Compound & Functional & ΔEf [eV atom⁻¹] & measured \\
\hline
α-MoO₃ & r2SCAN meta-GGA & -2.0 & formation enthalpy -1.931 eV/atom (298 K, Kubaschewski thermochemical tables) \\